DFT-PBEsol run on Rb4AuI3 [Cmmm], at 6 GPa finished: volume = 34.8 Å3/atom
GFN1-xTB (tight binding) run on SSeW [#160], under biaxial strain of +0.5% in the (0001) plane (remark: doubtful: it relaxed to a cell whose proportions differ from the given one's by over 8%) finished: volume = 17.7 Å3/atom
MACE-MPA-0 (machine-learned potential) run on zinc orthovanadate (Zn₃V₂O₈) [#2], at a pressure of 10 GPa finished: volume = 11.1 Å3/atom
PET-OMAD-S (machine-learned potential) run on Al₆AsP₂Sb₃ [#156], under biaxial strain of -3% in the (11-20) plane finished: volume = 24.1 Å3/atom
PET-OMAD-S (machine-learned potential) run on Bi₂Ni [#12], at a pressure of 1.5 GPa finished: volume = 22.4 Å3/atom
hybrid DFT (HSE06) run on AgAuMgPd [#47] finished: volume = 16.5 Å3/atom
DFT (r2SCAN) run on LaSi₂Sr [#63] finished: volume = 27.0 Å3/atom
PET-OMAD-S (machine-learned potential) run on orthorhombic lead chloride finished: volume = 25.6 Å3/atom [observed: volume = 25.91 Å³/atom (diffraction)]
GFN1-xTB (tight binding) run on rock-salt InP [Fm-3m], -1.5% uniaxial strain along [111] finished: volume = 20.0 Å3/atom [observed: unstrained InP (F-43m): volume = 25.03 Å³/atom (diffraction)]
SOGGA11 run on MgAgZn2 [I-4m2] finished: volume = 17.6 Å3/atom
r2SCAN+SOC run on Ga3BP3Sb [Amm2] finished: volume = 19.7 Å3/atom
rev-vdW-DF2 run on Hf₂NZn [#194], at a pressure of 6 GPa finished: volume = 14.9 Å3/atom
DFT (r2SCAN) run on wurtzite indium arsenide, +0.8% [0001] uniaxial strain finished: volume = 28.6 Å3/atom [observed: unstrained InAs (F-43m): volume = 27.79 Å³/atom (diffraction)]
hybrid DFT (HSE06) run on Pt3Au2 [R-3m] finished: volume = 16.0 Å3/atom
hybrid DFT (HSE06) run on C40 NbSi2 [P6422] finished: volume = 14.4 Å3/atom [observed: volume = 14.60 Å³/atom (diffraction)]
DFT (r2SCAN) run on ordered In₀.₂Ga₀.₈P₀.₄Sb₀.₆ [#119] finished: volume = 26.4 Å3/atom